Computed values

## TmFePd6 intermetallic [P4/mmm]
r²SCAN results
shear modulus: 60 GPa
Young's modulus: 160 GPa

## strontium nickel oxide (Sr9Ni3O14) [Pmmm]
r²SCAN results
bulk modulus: 113 GPa

## MnHfO3 [R3c], (11-26) surface
r2SCAN+U results
surface energy: 1.57 J/m²

## gallium boride (Ga7B3) [P21/m]
r²SCAN results
formation energy: 0.07 eV per atom

## lanthanum gold carbide (LaAu3C3) [P21/m]
r²SCAN results
formation energy: -0.37 eV per atom

## Ir5Bi intermetallic [P21/m], NM calculation
r²SCAN results
calculated band gap: 0.00 eV

## calcium cobalt carbide (CaCoC) [P21/c]
r²SCAN results
volume: 14.3 Å³ per atom

## cobalt iridium sulfide (CoIr2S5) [C2/c]
r2SCAN+rVV10 results
formation energy: -0.46 eV per atom

## cesium silver iodide (CsAgI2) [Cmc21]
the RPA on the volume (on r2SCAN's orbitals) results
volume by the RPA: 40.13 Å³ per atom

## potassium lanthanum technetium oxide (KLaTc2O6) [Pmn21], (011)-oriented surface
r²SCAN results
surface energy: 1.24 J/m²

## molybdenum manganese gallium carbide (Mo2Mn4Ga3C3) [Cmcm]
r²SCAN results
largest atomic moment: 2.81 μB
magnetisation: 0.90 T
size of the spin polarisation at Fermi level: 20 %
lead of parallel spins over the best other order: 29.3 meV per magnetic atom

## Al2Si2O5(OH)4 [Cc]
the RPA on the volume (on r2SCAN's orbitals) results
volume by the RPA: 9.72 Å³ per atom
experiment: volume = 9.67 Å³/atom (12 K, diffraction)

## BaSr2Fe4Ru2Ge6 [I4/mmm], double counting: fixed, bands: r2scan, kelvin: 600
r2SCAN+DMFT at 600 K with a fixed double counting, paramagnetic results
paramagnet's gap by DMFT: 0.0 eV
paramagnet's largest lasting local moment along one axis by DMFT: 1.23 μB
largest instantaneous local moment along one axis by DMFT: 2.11 μB

## indium selenide (In2Se3) [Cc]
r2SCANh results
calculated least direct gap: 1.61 eV
calculated band gap with spin-orbit coupling: 1.57 eV
density: 5.17 g/cm³
energy above competing phases: -20 meV/atom
experiment: In2Se3 (phase not stated): smallest direct gap = 1.42 eV (direct), density = 5.67 g/cm³ (300 K); In2Se3 (α): band gap = 1.35 eV

## Cu2SnPS4F [P21]
r2SCAN+rVV10 results
volume: 18.6 Å³ per atom

## Hf2TiNi9 intermetallic [R-3m]
r²SCAN results
net magnetic moment: 0.00 μB per atom